In<sub>2</sub>Ga<sub>2</sub>S<sub>3</sub>Te (P3m1, no. 156) was studied in HISS+SOC, where its calculated VBM–CBM gap equals 1.06 eV.
Experimentally, unstrained CdGeP2 (I-42d) has a band gap of 1.8 eV. chalcopyrite CdGeP2 (I-42d) (+1% biaxial strain in the (001) plane, other dimensions held) was studied in r2SCAN, where its calculated VBM–CBM gap equals 1.10 eV.
Within SCAN, ZrAuZnSn (Pmmm, no. 47) is found to have a calculated VBM–CBM gap of 0.00 eV.
SrCaGe2Se4 (P2/m) (+2.4% biaxial strain in the (001) plane) was studied in HSE06, where its calculated VBM–CBM gap equals 1.89 eV.
Experiment gives Cd0.5Zn0.5S0.5Se0.5 (wurtzite, P63mc) a band gap of 2.43 eV (film, 300 K, optical transmission). Within r2SCAN0, ZnCdSSe (Cm) (at 1 GPa) is found to have a calculated VBM–CBM gap of 3.12 eV.
As measured, unstrained NiSi (Pnma) has a band gap of 0 eV (metallic, no gap). Within HSE06, MnP-type nickel monosilicide (under biaxial strain of +1.5% in the (001) plane) is found to have a calculated VBM–CBM gap of 0.00 eV.
Y<sub>2</sub>Ir<sub>3</sub>Ga (R-3m, no. 166) was studied in PBEsol, where its calculated VBM–CBM gap equals 0.00 eV.
Within HSE06, ordered Mg<sub>0.5</sub>Zn<sub>0.5</sub>S (Pmc2<sub>1</sub>, no. 26) is found to have a calculated VBM–CBM gap of 3.90 eV.